First-principles data

Task: estimate the HSE06 hybrid DFT result for aragonite-type lanthanum orthoborate.
Answer: calculated smallest valence-to-conduction band separation at the same k-point 6.70 eV, theoretical density 5.31 g cm⁻³ and formation energy ΔE_cp relative to the most competing phases -62 meV per atom
Experimentally, LaBO3 (high-temperature monoclinic, P21/m) has a density of 5.06 g/cm³ (directly measured density).

Q: What does HSE06 hybrid DFT give for Ba4Ga8Ge15 [I-42m]?
A: The calculated smallest valence-to-conduction band separation at the same k-point is 0.80 eV and the calculated SOC-corrected band gap is 0.69 eV.

Q: What does HSE06 hybrid DFT give for disodium sulfate-V?
A: The calculated smallest valence-to-conduction band separation at the same k-point is 7.30 eV.

Task: estimate the r²SCANh result for MgUHf22O24N16 [Pm].
Answer: calculated smallest valence-to-conduction band separation at the same k-point 2.74 eV, theoretical density 8.96 g cm⁻³ and formation energy ΔE_cp relative to the most competing phases 30 meV per atom

Q: What does HSE06 hybrid DFT give for TlW2O6F [C2]?
A: The calculated smallest valence-to-conduction band separation at the same k-point is 4.06 eV.

Q: What does HSE06 hybrid DFT give for B5O6Br3 [R-3c]?
A: The calculated smallest valence-to-conduction band separation at the same k-point is 5.30 eV, the calculated SOC-corrected band gap is 4.83 eV, the theoretical density is 2.45 g cm⁻³ and the formation energy ΔE_cp relative to the most competing phases is 46 meV per atom.

Task: estimate the HSE06 hybrid DFT result for KC2HO2N10·H2O [P21/c].
Answer: calculated smallest valence-to-conduction band separation at the same k-point 4.39 eV

Q: What does HSE06 hybrid DFT give for CsK4NaIn2NHS5 [P1]?
A: The calculated smallest valence-to-conduction band separation at the same k-point is 3.16 eV and the calculated SOC-corrected band gap is 3.11 eV.

Task: estimate the HSE06 hybrid DFT result for ScAl3Te6 [P-31c].
Answer: calculated smallest valence-to-conduction band separation at the same k-point 2.19 eV and calculated SOC-corrected band gap 1.96 eV

Task: estimate the HSE06 hybrid DFT result for Zn2NBr [Pnma].
Answer: calculated smallest valence-to-conduction band separation at the same k-point 3.31 eV, calculated SOC-corrected band gap 3.28 eV, theoretical density 5.07 g cm⁻³ and formation energy ΔE_cp relative to the most competing phases -62 meV per atom
Experiment gives Zn2NBr (Pna21) a band gap of 3.28 eV.

Task: estimate the HSE06 hybrid DFT result for Li2ZnMo2O8 [R3].
Answer: calculated smallest valence-to-conduction band separation at the same k-point 5.62 eV

Q: What does r2SCAN meta-GGA give for Li3Cd2SbO6 [C2/m]?
A: The calculated smallest valence-to-conduction band separation at the same k-point is 2.46 eV.

Task: estimate the HSE06 hybrid DFT result for CsMgBi [P63/mmc].
Answer: calculated smallest valence-to-conduction band separation at the same k-point 0.70 eV

Q: What does r2SCAN meta-GGA give for CuReN2 [P-6m2]?
A: The calculated smallest valence-to-conduction band separation at the same k-point is 0.74 eV.

Task: estimate the HSEsol result for ZrS2 [Pnnm].
Answer: calculated smallest valence-to-conduction band separation at the same k-point 1.14 eV, calculated SOC-corrected band gap 1.13 eV, theoretical density 3.92 g cm⁻³ and formation energy ΔE_cp relative to the most competing phases 113 meV per atom
In experiments on ZrS2 (C6 (CdI2 type), P-3m1), the density is 3.87 g/cm³ (298 K). In experiments on ZrS2 (phase not stated), the band gap is 1.68 eV (single crystal, 298 K, indirect, E perpendicular to c, optical transmission).

Task: estimate the HSE06 hybrid DFT result for ordered In0.75Ga0.25N [I-42m].
Answer: calculated smallest valence-to-conduction band separation at the same k-point 0.93 eV and calculated SOC-corrected band gap 0.92 eV

Task: estimate the HSE06 hybrid DFT result for RbKBa4SbAsO2 [Pmma].
Answer: calculated smallest valence-to-conduction band separation at the same k-point 0.96 eV and calculated SOC-corrected band gap 0.84 eV

Q: What does HSE06 hybrid DFT give for Ca7H12Cl2 [P-6]?
A: The calculated smallest valence-to-conduction band separation at the same k-point is 5.01 eV.

Q: What does HSE06 hybrid DFT give for Ca2C3H3Br4 [P-3]?
A: The calculated smallest valence-to-conduction band separation at the same k-point is 3.04 eV and the calculated SOC-corrected band gap is 3.03 eV.

Task: estimate the r²SCAN+rVV10 result for GeSiS3 [Pc].
Answer: calculated smallest valence-to-conduction band separation at the same k-point 1.99 eV

Task: estimate the r2SCAN meta-GGA result for LaY(BO3)2 [P1].
Answer: calculated smallest valence-to-conduction band separation at the same k-point 5.31 eV

Q: What does HSE06 hybrid DFT give for CuIn2AsS2 [I-4m2]?
A: The calculated smallest valence-to-conduction band separation at the same k-point is 0.64 eV and the calculated SOC-corrected band gap is 0.63 eV.

Task: estimate the HSE06 hybrid DFT result for Al4Ge3Sb4SiO24 [Pmm2].
Answer: calculated smallest valence-to-conduction band separation at the same k-point 4.00 eV and calculated SOC-corrected band gap 4.01 eV

Task: estimate the HSE06 hybrid DFT result for Cs6CaGe8 [Pa-3].
Answer: calculated smallest valence-to-conduction band separation at the same k-point 2.29 eV and calculated SOC-corrected band gap 2.22 eV